When the Sr-Cu-Sn compound SrCuSn in P4/nmm, no. 129 is calculated with DFT (r2SCAN), the resistivity from phonons at 300 K (in the basal plane) is 21.19 μΩ cm, the resistivity from phonons at 300 K (along c) is 222.3 μΩ cm, the electron-phonon coupling constant λ is 0.416 and the electrons' mean free path at 300 K is 7.073 nm.
We ran rVV10 on NbCdI4 in C2/m and found that its density of states within about 0.2 eV of the Fermi level is 0.743 states/eV per atom.
When magnesium zinc aluminum oxide (MgZn₂Al₂O₆) in R3m, no. 160 is calculated with DFT (r2SCAN), the volume is 10.4 Å³ per atom.
We ran MACE-MPA-0+D3(BJ) (machine-learned potential) on solid hydrogen peroxide (HO) (under 8 GPa) and found that its volume is 6.7 Å³ per atom. As measured, HO (P41212) at ambient pressure has a volume of 8.24 Å³/atom (diffraction).
When potassium niobium ruthenium oxide (K₂NbRuO₆) in Fm3̄m, no. 225 is calculated with BLYP, the density of states within about 0.2 eV of the Fermi level is 0.539 states/eV per atom.
When CdCl₂F₂Rb₂ in I4/mmm, no. 139 (under 3 GPa) is calculated with DFT (r2SCAN), the lattice constant a is 4.485 Å, the lattice constant c is 15.25 Å, the density is 4.246 g/cm³, the mean distance to the nearest neighbour is 2.532 Å, the shortest distance from Cd to its first shell of neighbours is 2.243 Å and the longest distance from Cd to its first shell of neighbours is 2.541 Å.
We ran DFT (PBEsol) on Pd5Sn in C2 (on the lattice of Ag5Sn) and found that its lowest optical phonon at the zone centre (negative if imaginary) is 45.02 cm⁻¹.
We ran PBEsol+DMFT on CaFe₂Ir₂Si₄Sr in C222, no. 21 (fixed SrCaIr₂Fe₂Ge₄ cell) and found that its calculated band gap is 0.00 eV.